[r²SCAN+rVV10] zinc telluride: average volume per atom = 28 Å3/atom; vs measured: volume 28.08 Å³/atom (diffraction)
[r²SCAN+rVV10] TlIn7P8 (F-43m): theoretical band gap Eg = 0.7 eV